Within LDA, a (111) thin film of Sc$_{3}$Al (about 10 Å thick, with zirconium in place of the outermost scandium) is found to have a work function φ of 4.24 eV.

A (100)-oriented surface of pyrite-type palladium diselenide (12.4 Å thick layer) was studied in LDA, where its work function φ equals 5.08 eV. Experiment gives PdSe2 (puckered pentagonal layered, Pbca) a work function of 4.88 eV (film, 20 layers, Kelvin probe force microscopy).

A (110)-oriented surface of TiAuAg$_{2}$ (P4/mmm, no. 123) (4.8 Å thick layer) was studied in PBEsol, where its work function φ equals 4.32 eV.

The (100) surface of RuNiSi2 (Pmn21) (4.5 Å film) was studied in r²SCAN, where its work function φ equals 4.68 eV.